| formula | space group | theory | remark | computed band gap [eV] | experimental value |
|---|---|---|---|---|---|
| NiFeO(AsO4) | P-1 | HSE06 hybrid DFT | - | 3.03 | - |
| strontium fluoroiodide | P4/nmm | PBE0 | - | 6.14 | - |
| TiOsP | Pnma | r²SCAN+rVV10 | - | 0.00 | TiOsP (C22 (Fe2P type), P-62m): band gap 0 eV (a metal, no gap) |
| lead diselenide | I4/mcm | HSE06 hybrid DFT | - | 0.13 | - |
| stibioclaudetite (SbAsO₃) | - | HSE06 hybrid DFT | - | 4.50 | - |
| K₂Mg₅AlPb₂ | I4/mmm | r2SCAN meta-GGA | - | 0.00 | - |
| KLaCd2S4 | R-3m | r²SCAN+rVV10 | - | 2.28 | - |
| Sm₂MnN₃ | Immm | DFT (PBE) | 4f levels left out | 0.00 | - |
| RbSrTiNbO6 | Pm | HSE06 hybrid DFT | - | 3.47 | - |
| magnesium silicon arsenide | C222 | GW (G₀W₀@r²SCAN) | - | 1.87 | MgSiAs2 (I-42d): optical gap 1.83 eV (at an unstated temperature) |
| Na₂Nb₄O₁₁ | P1 | r²SCANh | - | 4.01 | Na2Nb4O11 (C2/c): band gap 3.6 eV (powder) |
| CsLa₂Br₄Cl | I4/mcm | HSE06 hybrid DFT | - | 0.79 | - |